{"formula": "RhZnTlSe3", "sg": "R3m", "xc": "DFT (r2SCAN)", "mean atomic volume [Å³/atom]": 23.0}
{"formula": "Hf2Y3N5", "sg": "R-3m", "xc": "DFT (r2SCAN)", "mean atomic volume [Å³/atom]": 13.2}
{"formula": "Y2Te3", "sg": "R-3m", "xc": "r2SCAN+rVV10", "mean atomic volume [Å³/atom]": 34.6}
{"formula": "Na4Mg5Al2SiP8", "sg": "P1", "xc": "HSEsol", "mean atomic volume [Å³/atom]": 20.5}
{"formula": "Pd8CuAg5Hg2", "sg": "C2/m", "xc": "DFT (r2SCAN)", "mean atomic volume [Å³/atom]": 16.0}
{"formula": "WMg3O6", "sg": "P2_1/c", "xc": "r2SCANh", "mean atomic volume [Å³/atom]": 10.1}
{"formula": "ReKO3", "sg": "Cmmm", "xc": "DFT (r2SCAN)", "mean atomic volume [Å³/atom]": 12.7}
{"formula": "Al9Mn3Zr2", "sg": "Cmcm", "xc": "DFT (r2SCAN)", "mean atomic volume [Å³/atom]": 15.9}
{"formula": "(NH4)3MgZn4Ga2F15", "sg": "C2", "xc": "HSEsol", "mean atomic volume [Å³/atom]": 9.0}
{"formula": "ReNb11B12", "sg": "Pm", "xc": "DFT (r2SCAN)", "mean atomic volume [Å³/atom]": 11.3}
{"formula": "Sc18Sn4N17", "sg": "R-3m", "xc": "r2SCAN+rVV10", "mean atomic volume [Å³/atom]": 13.1}
{"formula": "ScTiW2", "sg": "P4/nmm", "xc": "DFT (r2SCAN)", "mean atomic volume [Å³/atom]": 18.3}
{"formula": "ZnSrSe2", "sg": "Pnma", "xc": "DFT (r2SCAN)", "mean atomic volume [Å³/atom]": 26.0}
{"formula": "SbAs7S6", "sg": "Pm", "xc": "r2SCAN+rVV10", "mean atomic volume [Å³/atom]": 27.3}
{"formula": "Ta3MnN4", "sg": "Cmcm", "xc": "r2SCAN+rVV10", "mean atomic volume [Å³/atom]": 10.5}
{"formula": "Hf6In3N4", "sg": "R3m", "xc": "DFT (r2SCAN)", "mean atomic volume [Å³/atom]": 15.7}
{"formula": "Ni4CuO5", "sg": "I4/m", "xc": "r2SCAN+U", "mean atomic volume [Å³/atom]": 9.2}
{"formula": "WMo2C2O2", "sg": "R-3m", "xc": "DFT (r2SCAN)", "mean atomic volume [Å³/atom]": 11.0}
{"formula": "Na7CuGa8Si16O48", "sg": "C2", "xc": "DFT (r2SCAN)", "mean atomic volume [Å³/atom]": 10.4}
{"formula": "AlSiCN", "sg": "Pmn2_1", "xc": "DFT (r2SCAN)", "mean atomic volume [Å³/atom]": 10.4}
{"formula": "rock-salt yttrium monophosphide", "lab value": "volume 22.69 Å³/atom (diffraction)", "xc": "DFT (r2SCAN)", "mean atomic volume [Å³/atom]": 22.9}
{"formula": "SnGe2Si", "sg": "Pna2_1", "xc": "DFT (r2SCAN)", "mean atomic volume [Å³/atom]": 24.6}
{"formula": "GeSi9", "sg": "C2221", "xc": "r2SCAN+rVV10", "mean atomic volume [Å³/atom]": 20.7}
{"formula": "MnCrB8", "sg": "P2_12_12", "xc": "DFT (r2SCAN)", "mean atomic volume [Å³/atom]": 7.3}